First-principles data

Crystal	Symmetry	System	experiment	Method	Result
full-Heusler LiPd₂Ge	-	-	-	optB88-vdW	ΔEf -0.6 eV/atom
HfAu₂	I4/mmm, No. 139	-	a = 3.52 Å (MoSi2 type)	revPBE+D3	a 3.513 Å; cell length c 8.704 Å
matlockite-type strontium chloride fluoride	P4/nmm, No. 129	-	bulk modulus = 53.7 GPa	BLYP	bulk modulus B 43 GPa
Ba₃Sr₂Ti₅O₁₅	C2/m, No. 12	-	-	DFT (PBEsol)	ion-clamped dielectric constant 6.57
graphite (C)	P63/mmc	-	volume = 8.82 Å³/atom (diffraction)	optB86b-vdW	volume 9 Å3/atom
monoclinic zinc diarsenide	-	-	formation enthalpy = -73.61 kJ/mol (emf of a molten-salt cell)	PBE+D3	ΔEf -0.1 eV/atom
chlorargyrite (silver monochloride)	-	-	volume = 21.33 Å³/atom (diffraction)	AM05	volume 21 Å3/atom
orthorhombic barium dibromide	Pnma, No. 62	on the r2SCAN+rVV10 structure	-	r2SCAN0	theoretical Eg 6.3 eV
SbTeI (antimony telluride iodide)	C2/m, No. 12	on the r2SCAN+rVV10 structure	SbTeI (phase not stated): optical gap = 1.25 eV (along c, light polarised E parallel to c)	G0W0@PBE	theoretical Eg 1.3 eV
BaMn2P2	I4/mmm	-	a = 4.037, c = 13.061 Å	revTPSS	a 3.918 Å; cell length c 12.814 Å
scheelite-type potassium metaperiodate	-	-	formation enthalpy = -467.2 kJ/mol (298 K)	r2SCAN meta-GGA	ΔEf -0.8 eV/atom
Bi2WO6	Pca21	-	-	HSE06 hybrid DFT	theoretical minimum direct energy gap 3.55 eV
B₄C (tetraboron carbide)	Cm, No. 8	on the r2SCAN structure	B4C (R-3m): band gap = 2.09 eV (boron carbide, exact stoichiometry not stated; later revised value)	HSE06 hybrid DFT	theoretical minimum direct energy gap 4.15 eV
zincblende zinc monosulfide	F4̄3m, No. 216	-	formation enthalpy = -206 kJ/mol (zincblende, 298.15 K)	revPBE+D3	ΔEf -0.8 eV/atom
B2 HfRh	-	-	formation enthalpy = -192 kJ/mol, or -0.996 eV per atom (give or take 0.023)	MS2	ΔEf -0.8 eV/atom
CoFe2O4	Imma	-	CoFe2O4 (Fd-3m): Poisson's ratio = 0.307 (polycrystal, 95% dense, ultrasonic longitudinal and transverse speeds)	HSEsol	rigidity modulus μ of the isotropic aggregate 76.2 GPa; E_iso 204 GPa; Poisson's ratio of a randomly oriented polycrystal 0.337